Calculated properties

We ran DFT-PBEsol on Na4AuIBrCl (P2/m) and found that its static permittivity is 7.7. We ran DFT-PBEsol on SrB2PtO6 (R-3) (at 2 GPa) and found that its static permittivity is 8.6. We ran DFT (r2SCAN) on YCuOS (No. 129) (at 5 GPa) and found that its static permittivity is 16.8. When SrSnO3 (Cmcm) is calculated with r2SCAN+D3(BJ)-ATM, the static permittivity is 11.6. In experiments on SrSnO3 (perovskite, Pnma), the static permittivity is 18 (ceramic, 293 K, at 1 MHz). When Mg2ScTaO6 (No. 146) is calculated with DFT-PBEsol, the static permittivity is 19.0. We ran DFT (r2SCAN) on BaIBr (No. 62) and found that its static permittivity is 9.4. Experimentally, it has a static permittivity of 9.93 (orthorhombic, capacitance measurement). When Cs2KLa3Te5Se (No. 1) is calculated with DFT-PBEsol, the static permittivity is 13.3. We ran DFT-PBEsol on Rb4Br3I (No. 65) and found that its static permittivity is 5.5. We ran DFT-PBEsol on NaZnSH (No. 166) and found that its static permittivity is 9.3. We ran DFT-PBEsol on Na2ZnSiSe2S2 (No. 5) and found that its static permittivity is 10.9. When RbAuSe (No. 63) is calculated with DFT (r2SCAN), the static permittivity is 7.9. We ran DFT-PBEsol on CdS (No. 136) (-2.4% uniaxial strain along [110]) (remark: doubtful) and found that its static permittivity is 9.1. Experiment gives unstrained CdS (P63mc) a static permittivity of 9.53 (300 K, for longitudinal acoustic mode).